CdI2-type SnSe2, +1.12% shear strain between [11-20] and [0001] / TASK / calculated smallest valence-to-conduction band gap at the same k-point 1.929 eV [experimental value: unstrained SnSe2 (CdI2 type, P-3m1): smallest direct gap 1.62 eV (single crystal, 300 K, forbidden direct transitions, optical absorption edge)]
famatinite InGa3As4, at 3 GPa / DD-PBE0 / calculated smallest valence-to-conduction band gap at the same k-point 0.858 eV [experimental value: In0.25Ga0.75As (alloy, F-43m): band gap 1.18 eV (film, strained on GaAs, optical measurement)]
NaAgTe in Cmme, No. 67 / HSE06 / calculated smallest valence-to-conduction band gap at the same k-point 3.030 eV / m_h* (harmonic average over directions) 0.776 m_0
AgPN2 in I-42d, No. 122, at 16 GPa / ωB97X / calculated smallest valence-to-conduction band gap at the same k-point 9.739 eV
GeP in R-3m / HSE06+D3(BJ) (remark: doubtful) / calculated smallest valence-to-conduction band gap at the same k-point 1.561 eV [experimental value: GeP (C2/m): band gap 0.9 eV]
Cd2Be2S3Se in Pmm2, No. 25 / LDA+U / calculated smallest valence-to-conduction band gap at the same k-point 1.529 eV
K2CdSnS4 in C2, No. 5, -0.8% uniaxial strain along [010] / RS-DDH / calculated smallest valence-to-conduction band gap at the same k-point 3.560 eV
Ga2AsSb in P-4m2, No. 115, +2.25% biaxial strain in the (001) plane / HSE06 / calculated smallest valence-to-conduction band gap at the same k-point 0.578 eV [experimental value: unstrained GaAs0.5Sb0.5 (alloy, F-43m): band gap 0.81 eV]
PSF3 in Pmn21, at 0.5 GPa / PBEsol+D3 / calculated smallest valence-to-conduction band gap at the same k-point 4.220 eV
Zn4P2IBr in I-4, No. 82 / HSE06 / calculated smallest valence-to-conduction band gap at the same k-point 2.766 eV
KNbS2 in P-6m2, No. 187 / WC / calculated smallest valence-to-conduction band gap at the same k-point 1.299 eV
BeZn3S4 in P-43m / DD-RSH-CAM / calculated smallest valence-to-conduction band gap at the same k-point 4.681 eV